Calculated properties

1. AlInGaBAs₄ in Pm, at 3 GPa: HSE06 average volume per atom 20.8 Å³/atom
2. RbK3N4F2 in Cm, at 15 GPa: PBEsol average volume per atom 13.8 Å³/atom
3. titanium orthosilicate (TiSiO₄) in F4̄3m, +3% biaxial strain in the (001) plane: r²SCAN average volume per atom 20.8 Å³/atom
4. rock-salt indium phosphide in Fm3̄m, +1% biaxial strain in the (110) plane: CHGNet 0.3.0 (machine-learned potential) average volume per atom 21.3 Å³/atom; vs lab value: unstrained InP (F-43m): volume 25.27 Å³/atom (diffraction)
5. Mg₂Cd₃ZnTe₆ in P4̄m2: PBEsol average volume per atom 32.8 Å³/atom
6. MgBeSn₂P₂As₂ in P1, +1% biaxial strain in the (001) plane: PET-OMat-S (machine-learned potential) average volume per atom 24.3 Å³/atom
7. Na₄Ni₅Pd in Cm: r²SCAN (remark: doubtful) average volume per atom 17.8 Å³/atom
8. NaScS₂ in P3̄m1: r²SCAN average volume per atom 20.3 Å³/atom